Calculated properties

Fe3CoCu2 [Pmma] was studied in DFT (r2SCAN), where its average volume per atom equals 12 Å3/atom.

A H interstitial defect (Hᵢ) in K₃TlTaO₃F₃ [I4mm] was studied in the study of a defect in DD-RSH-CAM (on r2SCAN+rVV10's structures), where its DD-RSH-CAM donor ionization energy of interstitial hydrogen (level below E_C) equals 1.02 eV, its defect acceptor ionization energy E_A − E_V from DD-RSH-CAM equals 4.41 eV and its DD-RSH-CAM depth of the defect's deepest level from the nearer band edge equals 1.02 eV.

Within r2SCAN+rVV10, KCuO2 [Cmcm] is found to have a bulk modulus B of 43 GPa.

Within DFT (r2SCAN), RbScF₄ [Cmcm] is found to have a net spin moment of 0.0 μ_B/atom.

Within DFT (r2SCAN), the (001) face of Ca₃Al₂Ge₂ [Immm] is found to have a workfunction of 2.1 eV.

Within r2SCAN+rVV10, InSbF6 [R-3] is found to have a formation energy of -2.6 eV/atom.

Within r2SCAN+rVV10, wurtzite BeTe is found to have an electron DOS mass of 1.41 m_0, a DOS effective mass m_d* for holes of 0.96 m_0, a smallest splitting between the lowest and next conduction bands near the conduction band minimum of 0.72 eV, an electron effective mass in the lightest direction of 0.27 m_0, an electron effective mass in the heaviest direction of 1.21 m_0 and a splitting between the spin-up and spin-down conduction band minima of 0.00 eV.

Within hybrid DFT (HSE06), ordered In₀.₅Ga₁.₅O₃ [Cm] is found to have a calculated smallest direct gap of 3.62 eV, a bandgap calculated with spin–orbit coupling (SOC) of 3.36 eV, a D_calc of 5.93 g/cm^3 and a formation energy ΔE_cp relative to the most competing phases of 94 meV per atom. As measured, In0.5Ga1.5O3 (alloy) has a band gap of 4.55 eV (film). As measured, In0.5Ga1.5O3 (alloy, monoclinic beta-Ga2O3 type (dominant), C2/m) has a band gap of 4.55 eV (film).

Within hybrid DFT (HSE06), Ta₃Al₂C [P4₁32] is found to have a calculated energy gap of 0.0 eV.

Mg₂CdBeS₄ [Pmn2₁] was studied in r2SCAN+rVV10, where its net spin moment equals 0.0 μ_B/atom.

La₂PdGa [Amm2] was studied in DFT (r2SCAN), where its net spin moment equals 0.0 μ_B/atom.

LiCu₃Cd₆Ga₄S₁₄ [C2] was studied in DFT (r2SCAN), where its formation energy equals -0.8 eV/atom.